Simulation summary

[r²SCAN+SOC] Cr2 Nb1 O8 Ti1 (C222), at 6 GPa: computed energy gap = 0.00 eV
[r2SCAN meta-GGA] Fe1 Ni9 Zr2 (P4/mmm): N(E) within ~0.4 eV of E_F = 0.353 states/eV per atom, spin polarization near the Fermi level = -47.74 %, max. atomic spin moment m_s = 3.348 Bohr magnetons
[PET-OMAD-S (machine-learned potential)] NiAs-type titanium monotelluride, at 3 GPa: mean atomic volume = 19.9 Å³ per atom [experimental value: TiTe (P63/mmc) at ambient pressure: volume = 20.34 Å³/atom (diffraction)]
[GGA-PBEsol] Al2SiO5 (Pnnm): m_h* (harmonic average over directions) = 3.055 m₀
[TASK] B2 strontium oxide, at 10 GPa: electron effective mass m* = 0.50 m₀ [experimental value: SrO (Fm-3m) at ambient pressure: electron mass = 0.77 m_e (polaron, Hall mobility)]
[GGA-PBEsol] cubic perovskite strontium metasilicate, -1% biaxial strain in the (001) plane: mean atomic volume = 9.7 Å³ per atom [experimental value: unstrained SrSiO3 (C2/c): volume = 14.92 Å³/atom (293 K, diffraction)]
[PET-OMAD-S (machine-learned potential)] Cu6 Ta1 Ti2 (P6/mmm), at 6 GPa: mean atomic volume = 12.5 Å³ per atom
[r2SCAN meta-GGA] Ca8Co (Fm-3m), +1.5% uniaxial strain along [110], other dimensions held: E(ε) − E(0) = 1.022 meV per atom, axial stress under uniaxial loading (tensile positive) = 0.531 GPa
[HSE06+D3(BJ)] Hg1 N6 (P21/c): computed energy gap = 3.43 eV
[GGA-PBEsol] Ag2 Mg1 Se3 Si1 Te1 (Cm) (remark: doubtful): m_h* (harmonic average over directions) = 0.255 m₀
[HSE06+D3(BJ)] C11H7N (P21), +0.75% biaxial strain in the (001) plane: computed E_g^dir = 3.471 eV, m_h* (harmonic average over directions) = 2.631 m₀
[rev-vdW-DF2] pyrite-type MgSe2: compression modulus = 53 GPa
[SevenNet-0 (machine-learned potential)] WNbSi4C6 (P3m1): mean atomic volume = 11.5 Å³ per atom
[PET-OMAD-S (machine-learned potential)] Mo1 Se2 Te2 Zr1 (P-3m1) (remark: doubtful: it includes the strain energy of another functional's geometry): formation enthalpy = -0.56 eV/atom
[r2SCAN meta-GGA] Ba2Cu2BiAs (Pmma): mean atomic volume = 28.1 Å³ per atom
[DFT-LDA] Au5 Bi2 Co1 In2 (P3m1) (remark: doubtful): N(E) within ~0.2 eV of E_F = 0.454 states/eV per atom